First-principles data

Ta2CSi (R-3m) / revPBE / electronic DOS in a window of about ±0.2 eV centered on the Fermi energy: 0.668 states/eV per atom / ⟨vF⟩: 5.057 10⁵ m/s
ordered Ge0.25Si0.75O2 (C2), -2.25% biaxial strain parallel to (001) / rev-vdW-DF2 / calculated minimum direct band gap: 4.829 eV
SrMnBi2 (P4/nmm) / DFT-PBE / average volume per atom: 31.4 Å³/atom; vs observed: SrMnBi2 (I4/mmm): volume = 30.32 Å³/atom (diffraction)
SnSi3O8 (P3m1) / DFT (LDA) / CBM effective mass: 0.78 m_0